First-principles data

DFT-PBEsol run on GaNbO4 [P2/c] finished: volume = 11 Å³ per atom [measured: GaNbO4 (C2): volume 12.59 Å³/atom (diffraction)]
DFT-r2SCAN run on Ag1 Ta1 Zr1 [Cmme] finished: volume = 19 Å³ per atom
PET-OMAD-S (machine-learned potential) run on rock-salt YSb [Fm-3m] finished: volume = 29 Å³ per atom [measured: volume 29.28 Å³/atom (diffraction)]
PET-MAD-S 1.6+D3(BJ) (machine-learned potential) run on Ga1 S1 Se1 Tl1 [P63mc], (0001) biaxial strain, ε = +1.2% finished: volume = 26 Å³ per atom